Simulation summary

| Formula | Symmetry | System | Method | Remark | Theoretical band gap [eV] | observed |
|---|---|---|---|---|---|---|
| Mo3Se4Te2 | P3m1 | at 2 GPa | GW (G₀W₀@r2SCAN) | - | 1.08 | - |
| AgGaSeSO$_8$ | C2/m, No. 12 | C2/m site ordering, fraction of unlike pairs = 0% | HSE06 | - | 3.67 | - |
| stillwellite-type SrBPO$_5$ | - | - | PBEsol | - | 5.36 | - |
| LiGeBiTe$_3$ | P3m1, No. 156 | - | LDA | - | 0.81 | - |
| Ir$_{12}$Co$_2$Ni | I4/m, No. 87 | +1.6% (001) biaxial strain, out-of-plane dimension fixed | r2SCAN | - | 0.00 | - |
| YVIr$_2$Sb$_2$ | Pmn2$_1$, No. 31 | - | mBEEF | - | 0.60 | - |
| Ba$_3$SnF$_2$ | Cmcm, No. 63 | pressurized to 1 GPa | GW (G₀W₀@PBEsol) | - | 1.30 | - |
| FeTi$_2$S$_4$ | Fd-3m, No. 227 | pressurized to 4 GPa | r2SCAN | - | 0.00 | - |
| LN-type ZnTiO$_3$ | - | - | HSE06 | - | 4.61 | ZnTiO3 (R-3): band gap = 3.1 eV |
| TlCu3Se2 | C2/m | +3% biaxial strain in the (001) plane | r2SCAN50 | - | 3.37 | - |
| monoclinic wolframite-type CuWO$_4$ | P2/c, No. 13 | - | HSE12 | not the ground state | 3.93 | CuWO4 (P-1): band gap = 2.3 eV |
| LiSc$_2$BiO$_6$ | R3, No. 146 | (0001) in-plane biaxial strain of -0.75% | PBEsol | - | 2.22 | - |
| TiCu2Ga | Fm-3m | - | HSE06 | - | 0.00 | - |
| Ti$_5$Ga$_2$N$_3$ | R-3m, No. 166 | pressurized to 6 GPa | PBEsol | - | 0.00 | - |
| W$_2$B | I4/mcm, No. 140 | uniaxial ε_[001] = -2.25%, ε$_⊥$ = 0 | TPSS | - | 0.00 | unstrained W2B (I4/mcm): band gap = 0 eV (a metal, no gap) |
| CuAlSe$_2$ | Fdd2, No. 43 | - | PBEsol0 | - | 2.87 | CuAlSe2 (I-42d): band gap = 2.7 eV |